Computed values

At the GGA-PBEsol level, Ni₃CoFe₂Re₄ (No. 99) shows an atomic volume of 12.2 Å³ per atom.
According to r2SCAN+rVV10, hexagonal boron nitride ((0001) plane strained biaxially by -3%) has an atomic volume of 8.3 Å³ per atom. As measured, unstrained BN (P63/mmc) has a volume of 9.04 Å³/atom (diffraction).
At the LDA level, PbBrCl (lead chlorobromide) (No. 65) shows an atomic volume of 33.4 Å³ per atom.
At the MACE-MPA-0 (machine-learned potential) level, GaRu₂Sc₃ (No. 123) ((001) plane strained biaxially by -2%) shows an atomic volume of 16.9 Å³ per atom.